When InAs (F-43m) is measured, the volume is 27.79 Å³/atom (diffraction). PET-MAD-S 1.6 (machine-learned potential) predicts that ZB InAs has a volume of 28.4 Å³ per atom.

DFT (PBEsol) predicts that MoP in P6₃/mmc, #194 (uniaxially strained by -3% along [11̄00]) has a mean transverse strain of 0.790 %.

SevenNet-0+D3(BJ) (machine-learned potential) gives AlB₃N₄ in Imm2, #44 a volume of 9.8 Å³ per atom.

DFT-LDA predicts that LiAuI₄ in P2₁/c, #14 (+1.5% equibiaxial strain in (001), other strain components zero) has a hole mass (harmonic mean over directions) of 0.939 m_e.

optB88-vdW predicts that Ga₃B₃N₅Sb in P3m1, #156 has a density of states within about 0.4 eV of the Fermi level of 0.073 states/eV per atom.

DFT (PBEsol) gives IrMoO5 in Amm2 (+3.6% biaxial strain in the (001) plane) a calculated band gap of 0.00 eV.

SevenNet-0+D3(BJ) (machine-learned potential) predicts that MgBi₂TiO₆ in R3̄, #148 ((0001) biaxial strain, ε = -3%) has a volume of 11.8 Å³ per atom.

PET-MAD-S 1.6 (machine-learned potential) gives TaSiC₂ in P3m1, #156 a lowest optical phonon at the zone centre (negative if imaginary) of 180.6 cm⁻¹.

When Ga2PAs (alloy, F-43m) is measured, the band gap is 2.0 eV (300 K). PBE+rVV10L predicts that CuAu-ordered Ga₂PAs has a calculated band gap of 0.88 eV.

r2SCAN meta-GGA gives Y2Sc2AlInAs6 in P2/m a volume of 22.2 Å³ per atom.

DFT-LDA gives MgSnO2 in P4mm (at 6 GPa) a hole mass (harmonic mean over directions) of 0.545 m_e.

DFT (PBEsol) predicts that TaNb₃AsP₃ in Cm, #8 (+3% equibiaxial strain in (001), other strain components zero) has an energy relative to the unstrained cell of 36.86 meV/atom and a mean in-plane stress, positive in tension of 11.81 GPa.

DFT (PBE) predicts that TaWCSi in R3m (+2% biaxial strain in the (0001) plane) has a lattice constant a of 3.169 Å, a lattice constant c of 19.16 Å, a density of 12.11 g/cm³, a mean distance to the nearest neighbour of 2.286 Å, a shortest distance from C to its first shell of neighbours of 2.129 Å and a longest distance from C to its first shell of neighbours of 2.187 Å.

Experiment gives NaBr (Fm-3m) a volume of 26.65 Å³/atom (305 K, diffraction). DFT (PBE) predicts that rocksalt NaBr in Fm3̄m, #225 has a volume of 27.4 Å³ per atom.

DFT (PBE) predicts that L10 AuAg in P4/mmm, #123 (uniaxially strained by -3% along [100]) (remark: without LO-TO splitting) has a highest zone-center phonon of 146 cm⁻¹.

Measurements on unstrained Ti3C2Si (P63/mmc) find a volume of 11.89 Å³/atom (diffraction). DFT (PBEsol) gives Ti₃C₂Si MAX phase ((0001) biaxial strain, ε = +1.6%) a volume of 12.0 Å³ per atom.